First-principles data

Task: estimate the r²SCAN result for rhombohedral Li₂MgMn₃O₈ (R3̄m, no. 166).
Answer: maximum local spin moment 2.573 Bohr magnetons
As measured, Li2MgMn3O8 (cation-ordered cubic spinel, P4332) has an ordered moment of 3 μB (powder, for Mn, 1.8 K, SQUID magnetisation isotherm up to 7 T).

Task: estimate the GGA-PBE result for a W dopant on a Ta site (W_{Ta}) in orthorhombic TaMoC₂ (Imm2, no. 44) (25% W).
Answer: electronic DOS in a window of about ±0.4 eV centered on the Fermi energy 0.455 states/eV per atom

Q: What does GGA-PBEsol give for O substituting for F (site 2 of 4) in CsAs4F13 (I-4) (1 in 26)?
A: The theoretical widest gap in the density of states around E_F is 3.470 eV and the theoretical gap between the highest occupied and lowest unoccupied levels is 0.789 eV.

Q: What does HSEsol give for an Al dopant on a Sn site (Al_{Sn}) (site 2 of 3) in monoclinic Ge₂Sn₃SiN₈ (Pm, no. 6) (1 in 6) (remark: doubtful)?
A: The M_tot per cell is 1 Bohr magnetons.